formula	symmetry	case	theory	remark	theoretical lowest direct band-gap energy E_dir [eV]	experimental value
ordered In0.5Ga0.5As	-	(110)-oriented film, t ≈ 8 Å, outermost As atoms replaced with Sb	r2SCAN	-	1.091	-
ordered Cd0.6Hg0.4Se0.4Te0.6	Cm	(010) slab, 6.7 Å thick layer	HSEsol	-	1.797	-
SnH2F2	P21	sheet, 2 layers	r2SCAN-L	-	4.467	-
WSeTe	Pmmn	-	HISS	-	1.380	-
TaCsSBr4	C2	(100) slab, 5.6 Å thick layer	HSE06	-	3.291	-
SnAgCl3	R-3	-	HSE12	-	4.200	-
PdNaKS2	Cmc2_1	(010) slab, 22.0 Å thick layer	HSE06	-	1.757	-
Al4PAsSb2	P3m1	(11-20) surface, 4.1 Å film	HSE06	-	2.518	-
Rb2Te5	C2/m	(001) slab, 5.1 Å thick layer	GW (G₀W₀@r2SCAN)	-	2.138	-
stishovite (SiO2)	P4_2/mnm	(110) slab, 8.9 Å thick layer	HSE06	-	5.634	bulk SiO2 (P42/mnm): optical gap = 8.75 eV (single crystal, 290 K, optical absorption threshold)
Mg3H4Si2O9	P31m	nanosheet, layer number N = 1	HSE06+D3	-	4.832	-
BiSrO2Br	P2_1/m	(010) slab, 6.4 Å thick layer	HSE12	doubtful: the cell's symmetry or starting geometry may have kept it from a lower structure	4.596	-
Zn2SiO4	I-42m	(101) slab, 8.1 Å thick layer	LDA	-	2.900	bulk Zn2SiO4 (willemite, R-3): band gap = 5.4 eV
Sn2Se3	Pnma	-	optB86b-vdW	-	0.489	-
Pb2CaTe3	P-3m1	(11-20) slab, 11.3 Å thick layer	r2SCAN+SOC	-	0.488	-
RbAuSe	Cmcm	(100) surface, 6.8 Å film	HSE06	-	2.603	-
BiK2Rb	P-6m2	-	r2SCAN+D4	-	0.403	-
TiSrO3	P2_1/m	(010) slab, 7.7 Å thick layer	HSE12s	-	5.481	bulk TiSrO3 (cubic perovskite): smallest direct gap = 3.75 eV (Γ-Γ)
AgF2H	R-3m	(11-20) slab, 3.7 Å thick layer	PBEsol	-	2.509	-
ordered Cd0.8Hg0.2S0.8Te0.2	Imm2	(100) slab, 6.4 Å thick layer	HSE06	-	1.632	-
TaMg2N3	-	(100)-oriented film, approximately 10 Å in thickness, {11-20}-oriented with respect to the parent hexagonal axes	r2SCAN	-	3.401	-
Sn2CaK2S4	C2/m	-	HISS	-	1.902	-
CuLaSrSe3	P2_1/m	(010) slab, 10.3 Å thick layer	WC	-	1.113	-
SnMgGe2O6	C2/c	-	r2SCAN+rVV10	-	2.360	-